{"compound": "In2Ga2AlAs5", "space_group": "Imm2", "system": "using the In2Ga2AlSb5 cell parameters", "method": "r²SCAN", "theoretical band gap [eV]": 0.00}
{"compound": "gamma-silicon nitride", "system": "(111) in-plane biaxial strain of +2%", "method": "sX-LDA", "theoretical band gap [eV]": 4.04, "experiment": "unstrained Si3N4 (cubic spinel, Fd-3m): band gap 4.8 eV (powder, soft X-ray absorption and emission spectroscopy)"}